Calculated properties

We ran DFT (r2SCAN) on TlTaF6 (Fm-3m) and found that its total magnetic moment per atom is 0.0 μ_B/atom.
We ran r²SCAN+rVV10 on K2CuBeCl6 (P2_1/m) and found that its mean atomic volume is 25 Å^3/atom.
We ran DFT-PBE on Ca8GeC (Fm-3m) and found that its mass per unit volume is 1.96 g cm⁻³, its energy relative to competing phases is 178 meV atom⁻¹, its E_coh is 2.70 eV per atom and its electronic density of states at the Fermi level N(EF) is 1.05 per eV per atom.
We ran DFT (r2SCAN) on SrLaFeTcO6 (P21) and found that its mean atomic volume is 12 Å^3/atom.
We ran DFT (r2SCAN) on Ca2MnPtSi (Cmcm) and found that its largest atom-resolved magnetic moment is 3.68 Bohr magnetons, its volume magnetization μ0M is 0.00 T, its Fermi-level spin polarization magnitude is 0.0 % and its min(E_non-FM) − EFM is -241 meV per magnetic atom.
We ran rev-vdW-DF2 on TlMoBr4 (C2) and found that its formation energy is -0.6 eV per atom.
We ran HSEsol on MgTiS2Cl2 (P-3m1) and found that its calculated band gap is 1.0 eV.
In the lab, SiF4 (I-43m) shows a density of 2.18 g/cm³. When SiF4 (silicon(IV) fluoride) (P4_2/nmc) is calculated with r²SCAN+rVV10, the mass per unit volume is 2.63 g cm⁻³ and the E_coh is 5.07 eV per atom.
We ran r²SCAN+rVV10 on Al5S2Cl (P3m1) and found that its mean atomic volume is 21 Å^3/atom.
In the lab, CsAg3S2 (C2/m) shows a volume of 24.09 Å³/atom (diffraction). When CsAg3S2 (C2/m) is calculated with r²SCAN+rVV10, the mean atomic volume is 24 Å^3/atom.
When Fe3CrO6 (R3) is calculated with r²SCAN+U, the mass per unit volume is 5.22 g cm⁻³ and the energy relative to competing phases is 7 meV atom⁻¹.
When TiNb2Br7 (I4/mmm) is calculated with hybrid DFT (HSE06), the calculated band gap is 0.8 eV.
When Na4MoO4 (C2/m) is calculated with DFT (r2SCAN), the mass per unit volume is 3.15 g cm⁻³, the energy relative to competing phases is 44 meV atom⁻¹ and the E_coh is 4.15 eV per atom.
We ran DFT (r2SCAN) on Li3Mg2Ru10Si5 (I4/mmm) and found that its formation energy is -0.3 eV per atom.
When NaPdSe (P6_3/mmc) is calculated with the learned potential PET-MAD, at its own relaxed structure and not DFT's, the MLIP-optimized volume is 21.86 Å^3/atom, the formation energy of the structure optimised solely with a machine-learnt potential is -0.703 eV per atom and the MLIP E_hull (MLIP-relaxed structure) is 96 meV atom⁻¹.
When zircon-type gadolinium chromate(V) is calculated with DFT-PBE, the formation energy is -2.6 eV per atom.
We ran DFT-PBEsol on NaRh2O4H (P-3m1) and found that its formation energy is -1.0 eV per atom.
When ScWO4 (C2/m) is calculated with DFT (r2SCAN), the formation energy is -2.9 eV per atom.
When LiLuW2O8 (Cmm2) (no spin) is calculated with DFT (r2SCAN), the formation energy is -2.7 eV per atom.
When PbBiO2F (Pmn2_1) is calculated with DFT (r2SCAN), the mass per unit volume is 8.83 g cm⁻³, the energy relative to competing phases is 10 meV atom⁻¹ and the E_coh is 3.99 eV per atom.
When LiMnAuAl (F-43m) is calculated with DFT (r2SCAN), the mass per unit volume is 7.94 g cm⁻³, the E_coh is 3.40 eV per atom and the electronic density of states at the Fermi level N(EF) is 0.158 per eV per atom.
We ran DFT-PBE on NiMn2Cl6 (C2/m) and found that its total magnetic moment per atom is 0.0 μ_B/atom.
When MgRh6Si4 (P-6m2) is calculated with DFT (r2SCAN), the total magnetic moment per atom is 0.0 μ_B/atom.
We ran DFT (r2SCAN) on Li2SrPbO4 (I-42m) and found that its mean atomic volume is 13 Å^3/atom.